Computed values

crystal	symmetry	system	functional	computed min. direct gap [eV]	measured
tetragonal gamma-AlLiO2	-	(001) slab, 7.8 Å thick	DFT-PBEsol	3.779	-
γ-GaSe	R3m	two-dimensional (2D) nanosheet, 3 ML	rev-vdW-DF2	1.118	GaSe (R3m): band gap 2.3 eV (film, doped, 3 layers, 77 K, Scanning tunnelling spectroscopy)